First-principles data

t-HfO$_2$ by r2SCAN => m$_h$* (harmonic average over directions) 1.159 m0
SnGe$_2$SiO$_8$ in #35 by rigid-ion Morse (force field) => volume per atom 9.7 A^3/atom
Fe$_3$Co$_7$ in #38 by PBEsol => electronic density of states near the Fermi level (within about 0.2 eV) 1.261 states/eV per atom, degree of spin polarisation around E$_F$ -35.27 %, maximum atom-resolved spin moment 2.331 μ_B
VReTe4, sheet by PBE => electron band mass 0.80 m0
Cd$_2$SSe in #160, +1.5% biaxial strain parallel to (0001) by WC => calculated band gap 0.57 eV
Lu$_4$PdGe$_8$ in #25, at 5 GPa by r2SCAN => electronic density of states near the Fermi level (within about 0.4 eV) 0.305 states/eV per atom
TiN by PBEsol => K$_0$ 302 GPa; vs experiment: bulk modulus 292 GPa
ScZnInO$_4$ in #160, +0.75% biaxial strain parallel to (11-20) by PBEsol => calculated E$_g$^dir 1.736 eV
Te in #221, R-3m starting geometry by rVV10 => volume per atom 33.9 A^3/atom; vs experiment: Te (P3221): volume 33.77 Å³/atom (diffraction)
CdHgSSe in #156, uniaxially strained by -1.6% along [0001] by PBEsol => E$_{strained}$ − E$_{unstrained}$ 1.402 meV/atom, uniaxial stress σ (positive in tension) -0.982 GPa
AgNaF$_2$ in #166 by PBEsol => heat of formation -1.79 eV/atom
CoC2N2S2, sheet, +2% biaxial strain in its plane by PBE => maximum atom-resolved spin moment 0.765 μ_B
WNbTe4, sheet by RPBE => work function 4.87 eV
ZrSnO$_4$ in #164, -0.75% biaxial strain parallel to (0001) by HSE06@PBE => calculated band gap 3.77 eV
BaPbCuO$_3$ in #44, at 2.5 GPa by PBE => electronic density of states near the Fermi level (within about 0.2 eV) 0.129 states/eV per atom
AlOCl, 2D form, with the lattice vectors of VOCl by PBEsol => CBM depth below vacuum 2.80 eV
TaVC2 in P-6m2, +2% uniaxial strain along [0001] by PET-OMat-S (machine-learned potential) => volume per atom 10.2 A^3/atom
Ga$_4$PBi$_2$Sb in #121, uniaxially strained by +1.5% along [001] by PBE => volume per atom 29.2 A^3/atom
Mg3SSeTe in P3m1 by PBE => m$_h$* (harmonic average over directions) 0.519 m0
HfSSe, 2D form by WC+SOC => electron band mass 0.32 m0
tetragonal perovskite SrRuO$_3$ in #140 by PBE => cell length a 5.562 angstrom, c-axis length 8.033 angstrom, crystallographic density D$_x$ 6.327 g/cm^3, mean distance to the closest neighbouring atom 2.115 angstrom, minimum first-shell distance around O 2.000 angstrom, longest O–neighbour distance in the first coordination sphere 2.008 angstrom; vs experiment: SrRuO3 (orthorhombic, Pnma): density 6.484 g/cm³
FeOCl in #13, uniaxially strained by -1.5% along [100] by HSE03 (remark: doubtful: it includes the strain energy of another functional's geometry) => E$_{strained}$ − E$_{unstrained}$ -4.214 meV/atom
Zn$_6$B$_2$C$_3$O$_3$ in #25 by LDA => heat of formation -0.08 eV/atom
rock-salt InN in Fm-3m by GFN1-xTB (tight binding) => modulus of rigidity (Hill average) 72.35 GPa, Hill-averaged Young's modulus 182.0 GPa, C11 290.4 GPa, C12 42.49 GPa, C44 49.67 GPa, Hill-averaged Poisson ratio 0.258
MnAu$_2$ in #139 by LDA => total magnetic moment per atom 1.31 μB/atom; vs experiment: saturation moment per atom 1.16 μB (tetragonal, in a saturating field, field-induced ferromagnetic state, extrapolated to infinite field and 0 K, magnetization)
Ga$_3$SbB$_2$N$_6$ in #156, with the lattice vectors of Ga$_3$AlB$_2$N$_6$ by vdW-DF-C09 => electronic density of states near the Fermi level (within about 0.4 eV) 0.259 states/eV per atom
Cd3ZnSe2Te2 in P3m1 by SevenNet-0 (machine-learned potential) => volume per atom 31.3 A^3/atom
AuGaTe$_2$ in #123, P4/mmm configuration, 50% heteroatomic pairs by MS2 => electronic density of states near the Fermi level (within about 0.4 eV) 0.426 states/eV per atom
RuWNiAl in #216 by WC => calculated band gap 0.00 eV
magnesium hafnium phosphide (MgHfP2) in R-3m by PBE => lowest ω$_{opt}$(Γ) (< 0 if imaginary) 133.3 cm⁻¹
YCd$_3$ in #225, at 2 GPa by PBEsol => volume per atom 21.3 A^3/atom; vs experiment: YCd3 (Fm-3m) at ambient pressure: volume 25.45 Å³/atom (diffraction)
Mn$_3$Co$_2$Ni in #123 by LDA (VWN) => total magnetic moment per atom 2.11 μB/atom